We ran GGA-PBEsol on Cu6 Pb1 Pt1 (space group P-6m2, no. 187) and found that its cell volume per atom is 13.4 Å³ per atom.
We ran HSE06+D3(BJ) on C8H4As2 (space group P2_1/c, no. 14) (at a pressure of 3 GPa) (remark: doubtful) and found that its theoretical energy band gap is 1.17 eV.
When O2 Si1 (space group P2_12_12_1, no. 19) (-1% (010) biaxial strain) is calculated with r²SCAN, the theoretical smallest valence-to-conduction band gap at the same k-point is 6.375 eV. Experimentally, unstrained O2 Si1 (P42/mnm) has an optical gap of 8.75 eV (single crystal, 290 K, optical absorption threshold).
When Al2 Co8 Mo1 Nb1 (space group P3m1, no. 156) is calculated with HSE, the density of electronic states g(E) within roughly 0.4 eV on either side of the Fermi level is 0.365 states/eV per atom, the spin polarization near EF is 1.52 % and the max. atomic spin moment ms is 2.124 μB.